How well do first-principles methods describe Li4RhH4 (I4/m)?

Lattice constant c: measured: 4.09 Å (single crystal, single-crystal X-ray precession photographs); 4.113 Å (tetragonal, single crystal, single-crystal X-ray diffraction) | calculated: DFT-PBEsol 4.025 Å
Density: measured: 2.707 g/cm³ (tetragonal, single crystal, single-crystal X-ray diffraction) | calculated: DFT-r2SCAN 2.81 g/cm³; r2SCAN+rVV10 2.84 g/cm³; DFT-PBEsol 2.86 g/cm³
Volume: measured: 9.18 Å³/atom (diffraction) | calculated: DFT-r2SCAN 8.84 Å³/atom; rSCAN 8.909 Å³/atom; DFT (LDA) 8.405 Å³/atom; PET-MAD-S 1.6 (machine-learned potential) 8.729 Å³/atom; DFT-PBEsol 8.68 Å³/atom; r2SCAN+rVV10 8.74 Å³/atom; PET-OMat-S (machine-learned potential) 8.841 Å³/atom; DFT-PBE 9 Å³/atom
Lattice constant a: measured: 6.36 Å (single crystal, single-crystal X-ray precession photographs) | calculated: DFT-PBEsol 6.231 Å